With r2SCAN, we obtain for GaGe₃N₅ (C2/m) an atomic volume of 12.9 Å³/atom.
With r2SCAN+rVV10, we obtain for Sn₂OS₃ (P2₁/m) a crystal density of 4.53 g/cm^3, an energy above the convex hull of competing phases of 88 meV/atom and an atomisation energy per atom of 3.96 eV atom⁻¹.
Calculations on the (111) ScAsS surface (Cmcm) with r2SCAN yield a WF of 3.70 eV.
Calculations on FeN (P42/mnm) with r2SCAN yield a G of 52 GPa and a Young's modulus of elasticity of 140 GPa.
Calculations on RbBaLuSeO₆ (F4̄3m) with r2SCAN yield a crystal density of 7.18 g/cm^3, an energy above the convex hull of competing phases of 166 meV/atom and an atomisation energy per atom of 4.86 eV atom⁻¹.
With r2SCAN+rVV10, we obtain for CaAl2TaS6 (P-1) an atomic volume of 23.2 Å³/atom.
Calculations on In2S3 (I41/amd) with r2SCAN yield a theoretical bandgap of 1.40 eV. Experimentally, In2S3 (I41/amd) has a band gap of 2.0 eV (beta, tetragonal, single crystal, optical absorption).
With r2SCAN, we obtain for Cs3SiSe3 (C2/m) a compression modulus of 17 GPa.
Calculations on CaPt3P2F2 (C2/m) with r2SCAN yield a heat of formation of -1.84 eV atom⁻¹.
Calculations on the barium palladium thorium oxide Ba₂PdThO₆ (R3̄) with HSE06 yield a theoretical Eg (direct) of 3.53 eV.
Calculations on intermetallic Co₆Ni₄Pd₃Cu₁₁ (P4mm) with r2SCAN (remark: the magnetic order is undecided) yield a max. atomic moment of 2.02 μB, a μ_0M_s of 0.57 T, an absolute value of the spin polarization at EF of 45 % and a lowest energy among non-FM spin configurations, referenced to FM of 0.0 meV per magnetic atom.
Calculations on the gold ruthenium oxide Au₂RuO₆ (P1̄) with r2SCAN+rVV10 yield a theoretical Eg (direct) of 0.62 eV.
With r2SCAN+rVV10, we obtain for AlSnO2 (P212121) a heat of formation of -2.13 eV atom⁻¹.
Calculations on Cr2InAs3 (Cmc21) with r2SCAN+rVV10 yield a max. atomic moment of 3.04 μB, a μ_0M_s of 0.00 T, an absolute value of the spin polarization at EF of 0.00 % and a lowest energy among non-FM spin configurations, referenced to FM of -9 meV per magnetic atom.
With r2SCAN, we obtain for the scandium manganese gallium germanide ScMn₂GaGe (I4mm) a compression modulus of 85 GPa.
Calculations on Rb3Cu4F12 (Im-3m) with PBEsol yield a crystal density of 4.84 g/cm^3 and a total DOS at the Fermi energy of 0.31 per eV per atom.